HgZnSSe in R3m, at 2 GPa
functional: SevenNet-l3i5+D3(BJ) (machine-learned potential)
V/N: 23.4 Å^3/atom

ZrSiO4 in P-4m2
functional: DFT (PBE)
remark: doubtful: it includes the strain energy of another functional's geometry
heat of formation: -2.50 eV per atom
experimental value: ZrSiO4 (zircon, I41/amd): formation enthalpy = -2033.4 kJ/mol (298 K)

cubic PbCsI3
functional: SCAN
heat of formation: -1.25 eV per atom
experimental value: PbCsI3 (Pnma): formation enthalpy = -538.9 kJ/mol (solution calorimetry in DMSO)

Al2FeScO6 in No. 164
functional: DFT (PBEsol)
remark: not the ground state
maximum site-projected spin moment: 4.060 μB

ZrTa3Si2 in Pmc21, +1.5% biaxial strain in the (001) plane
functional: optB88-vdW
density of states within about 0.4 eV of the Fermi energy: 0.610 states/eV per atom

B2 AuMn in Pm-3m
functional: DFT (PBE)
remark: not the ground state
density of states within about 0.2 eV of the Fermi energy: 0.570 states/eV per atom
mean carrier speed at the Fermi energy: 6.625 10⁵ m/s
spin polarization ratio near the Fermi energy: -45.67 %
maximum site-projected spin moment: 3.933 μB
experimental value: AuMn (body-centred tetragonal, c/a < 1, P4/mmm): ordered moment = 4.2 μB (for Mn)

WO3 in No. 113
functional: DFT (PBE)
remark: doubtful
average electron effective mass: 0.35 m_e
experimental value: WO3 (P21/c): electron mass = 0.9 m_e (298 K, approximate value)

B2 AgMg in No. 221, +1.5% isotropic strain within the (111) plane
functional: vdW-DF-C09
remark: without LO-TO splitting
top zone-centre optical mode: 230 1/cm

Al2InSc2N5 in No. 166, +1.5% isotropic strain within the (0001) plane
functional: PET-MAD-S 1.6 (machine-learned potential)
V/N: 10.6 Å^3/atom

Sn2SSe3, free-standing 2D crystal
functional: DFT (PBE)
remark: doubtful
E_vac − E_CBM: 5.13 eV

pyrite-type PtP2 in No. 205
functional: r2SCAN meta-GGA
V/N: 15.6 Å^3/atom
experimental value: volume = 15.40 Å³/atom (diffraction)

InGaMnCr3 in No. 99
functional: DFT (PBEsol)
density ρ: 8.476 g cm⁻³
mean NN distance: 2.461 Å
length of lattice vector a: 2.922 Å
unit-cell parameter c: 9.076 Å
average distance from the In site to its 14 nearest neighbors: 2.870 Å